formula  symmetry  system  measured  method  remark  EA [eV]
zinc-blende ZnS  F-43m  (110) surface, 9.5 Å film  electron affinity = 3.8 eV ((110) face, photoemission ionisation energy minus band gap)  PBE+D3(BJ)  -  3.60
alpha-cristobalite silicon dioxide  -  (100) slab, 5.1 Å thick film  SiO2 (amorphous): electron affinity = 0.9 eV (298 K)  LAK  -  2.66
Li2NbBiO6  R-3  (11-20) surface, 7.8 Å film  -  GGA-PBEsol  -  5.93
trigonal Al3PAs2  P3m1, no. 156  (11-20) slab, 6.0 Å thick film  -  HSEsol  -  4.92
matlockite (PbFCl)  -  (100) slab, 4.1 Å thick film  -  DFT-LDA  -  3.63
HfO2  -  (100) film, about 10 Å thick, with Se for the outermost O  -  HSE06@PBE  -  4.33
monoclinic InSc2BN4  Cm, no. 8  (010) slab, 6.9 Å thick film  -  GGA-PBE  doubtful: the cells may differ in a second way, such as a distortion that only some of them made, so their differences needn't come from the stated change  2.52
tetradymite-type Sb2SeTe2  R-3m, no. 166  nanosheet, 3-layer  -  revPBE+D3  -  4.31